First-principles data

We ran HSE06 hybrid DFT on Ba2 O3 Rb2 (R-3m) and found that its computed band gap is 1.69 eV. When HgFe2O4 (Fd-3m) is calculated with HSE06 hybrid DFT, the computed band gap is 2.45 eV. When F7 Li1 O3 V3 (P1) is calculated with r2SCAN+U, the computed band gap is 1.08 eV. When ZrSe3 (P21/m) is calculated with HSE06 hybrid DFT, the computed band gap is 1.04 eV. Measurements on it find a band gap of 1.1 eV (single crystal, 295 K, optical absorption). We ran HSE06 hybrid DFT on orthorhombic distrontium germanide (Pnma) and found that its computed band gap is 0.80 eV. When diopside (calcium magnesium metasilicate) is calculated with HSE06 hybrid DFT, the computed band gap is 7.03 eV. When Al1 Fe2 Mn1 (I4/mmm) is calculated with r2SCAN meta-GGA, the computed band gap is 0.00 eV. When magnesium metaborate (MgB2O4) (Pbcn) is calculated with HSE06 hybrid DFT, the computed band gap is 7.10 eV.